DFT results

formula; space group; case; experiment; method; V/N [Å³/atom]
silicon monotelluride; C2; -; -; vdW-DF3-opt2; 30.5
Ta4ReTe10; Cm; +2% biaxial strain in the (001) plane; -; r2SCAN+rVV10; 27.6
NdMgPO; R-3m; +1.6% (11-20) biaxial strain; -; GGA-PBEsol; 18.6
Rb2NaCoH6; P-3m1; -; -; PET-MAD-S 1.6 (machine-learned potential); 16.0
BC8 silicon; -; uniaxially strained by +3% along [110]; unstrained Si (Ia-3): volume 18.26 Å³/atom (diffraction); HSE06 hybrid DFT; 18.5
B7NP6; I-4m2; +3% biaxial strain in the (001) plane; -; GGA-PBEsol; 11.2
Ba6Bi3N2; I4/mmm; uniaxially strained by +2% along [110]; -; PET-MAD-S 1.6 (machine-learned potential); 38.0
TiMoS4; P-6m2; -; -; DFT-LDA; 17.2